[LDA (VWN)] TiW (P21/m), +1.5% biaxial strain in the (001) plane: density of states within about 0.2 eV of the Fermi level = 1.178 states/eV per atom, mean Fermi velocity = 3.313 10⁵ m/s
[PBE0@PBE] beta-AlGaO3, +0.75% (001) biaxial strain: calculated smallest direct gap = 5.933 eV; vs expt.: AlGaO3 (alloy, R-3c): band gap 6.45 eV (film, XPS energy-loss onset)
[DFT (r2SCAN)] Ru2RhNi (P3m1) (remark: doubtful: it includes the strain energy of another functional's geometry): energy of formation = 0.07 eV/atom
[LAK] PdPt5Ge2Si (Amm2), ε_[010] = +3%, uniaxial: density of states within about 0.2 eV of the Fermi level = 0.200 states/eV per atom